First-principles data

Q: What does PBE+U give for Ba1 Fe1 O7 V2 (space group Pmn2_1)?
A: The atomic volume is 15.4 Å3/atom.

Task: estimate the SevenNet-l3i5 (machine-learned potential) result for TiMo (space group Cmmm) (-0.5% uniaxial strain along [010]).
Answer: atomic volume 16.1 Å3/atom

Q: What does PBE give for hexagonal diamond Si (space group P63/mmc)?
A: The atomic volume is 20.4 Å3/atom.
Experimentally, Si (Fd-3m) has a volume of 20.02 Å³/atom (300 K, diffraction).

Task: estimate the bond-order (force field) result for Cd2 Se1 Te1 (space group P3m1).
Answer: isotropic shear modulus μ (Hill approximation) 17.53 GPa, Young's modulus (Voigt–Reuss–Hill average) 46.10 GPa, single-crystal elastic constant C11 61.52 GPa, single-crystal elastic constant C12 28.94 GPa, single-crystal elastic constant C13 29.59 GPa and single-crystal elastic constant C33 75.66 GPa